| crystal | symmetry | system | functional | remark | result | experimental value |
|---|---|---|---|---|---|---|
| AuRbF4 | P42/m, #84 | - | PBE0 | - | magnetic moment per atom 0.00 μB per atom | - |
| BeGeN2 | Pna21, #33 | start: r²SCAN | GW (G0W0@r2SCAN) | - | computed energy gap 5.53 eV | BeGeN2 (Pmc21): band gap = 4.9 eV (powder, diffuse reflectance) |
| V2LiF6 | P-31c, #163 | - | r2SCAN meta-GGA | - | maximum local magnetic moment 2.01 Bohr magnetons; spontaneous magnetization 0.60 T; magnitude of the spin polarization at the Fermi level 100 %; lowest energy among non-FM spin configurations, referenced to FM 7.3 meV per magnetic atom | - |
| CuErS2 | Pnma, #62 | - | HSE06 hybrid DFT | 4f levels left out | computed energy gap 2.63 eV | - |
| NbScO4 | I41/a, #88 | NM calculation | r2SCAN meta-GGA | - | ρ 5.11 g/cm^3; cohesion energy 6.97 eV/atom | - |
| LiNd3YbNiO8 | C2 | - | r2SCAN+U | - | formation energy -2.99 eV/atom | - |
| ReTa3Te2 | P4mm, #99 | - | r2SCAN+rVV10 | - | magnetic moment per atom 0.00 μB per atom | - |
| Ga2SeS | P63mc, #186 | - | r2SCAN meta-GGA | - | formation energy -0.72 eV/atom | - |
| AlNa3P2 | I-42d, #122 | - | r2SCAN meta-GGA | - | formation energy -0.55 eV/atom | - |
| Cr3P | I-4, #82 | NM calculation | DFT (PBE) | - | ρ 6.70 g/cm^3; cohesion energy 4.31 eV/atom; density of states at the Fermi level 0.95 per eV per atom | Cr3P (I-4): density = 6.51 g/cm³ (X-ray) |
| scheelite-type WCaO4 | - | - | r2SCAN meta-GGA | - | r2SCAN product of volumetric thermal expansion coefficient and isothermal bulk modulus at 300 K 2.94 MPa/K | - |
| CuNi2Mn | P4/mmm, #123 | - | r2SCAN meta-GGA | - | maximum local magnetic moment 3.64 Bohr magnetons; spontaneous magnetization 1.22 T; magnitude of the spin polarization at the Fermi level 53 %; lowest energy among non-FM spin configurations, referenced to FM 50.4 meV per magnetic atom | - |
| NiAs-type SnIr | - | - | the RPA on formation and cohesion (on PBEsol's orbitals) | from white Sn | RPA-calculated E_form -0.30 eV/atom | - |
| trirutile WV2O6 | - | - | r2SCAN+U | - | magnetic moment per atom 0.00 μB per atom | - |
| SiS2 | P3121, #152 | - | rev-vdW-DF2 | - | formation energy -0.56 eV/atom | SiS2 (Ibam): formation enthalpy = -250 kJ/mol (298 K, thermochemical tables) |
| Sn2Ni2Sm | P21/m, #11 | - | DFT (PBE) | - | ρ 8.43 g/cm^3; formation energy ΔE_cp relative to the most competing phases -23 meV atom⁻¹; density of states at the Fermi level 0.62 per eV per atom | - |
| Os2W8C7 | R-3m, #166 | - | DFT (PBEsol) | - | magnetic moment per atom 0.00 μB per atom | - |
| MgMnO2 | C2/c | - | r2SCAN+U | - | ρ 4.54 g/cm^3; formation energy ΔE_cp relative to the most competing phases 23 meV atom⁻¹ | - |
| Sr2TlSbO6 | P21/c, #14 | - | r2SCAN meta-GGA | - | magnetic moment per atom 0.00 μB per atom | - |
| CrAl2CoO6 | R3, #146 | - | DFT (PBE) | - | ρ 4.80 g/cm^3; formation energy ΔE_cp relative to the most competing phases 36 meV atom⁻¹; cohesion energy 5.68 eV/atom | - |
| CuCsCl3 | P6122, #178 | - | r2SCAN+rVV10 | the magnetic order is undecided | maximum local magnetic moment 0.58 Bohr magnetons; spontaneous magnetization 0.09 T; lowest energy among non-FM spin configurations, referenced to FM -3 meV per magnetic atom | ordered moment = 0.58 μB (hexagonal, for Cu, 4.2 K) |
| InGd2 | P63/mmc, #194 | - | r2SCAN meta-GGA | - | volume 28.9 Å^3/atom | volume = 28.57 Å³/atom (diffraction) |
| Be2MgCaSe4 | I-4, #82 | - | HSE06 hybrid DFT | - | computed smallest direct gap 3.40 eV; ρ 3.67 g/cm^3; formation energy ΔE_cp relative to the most competing phases 154 meV atom⁻¹ | - |
| NiScSi3 | Cmmm, #65 | - | r2SCAN meta-GGA | - | G 88 GPa; Young's modulus 216 GPa | - |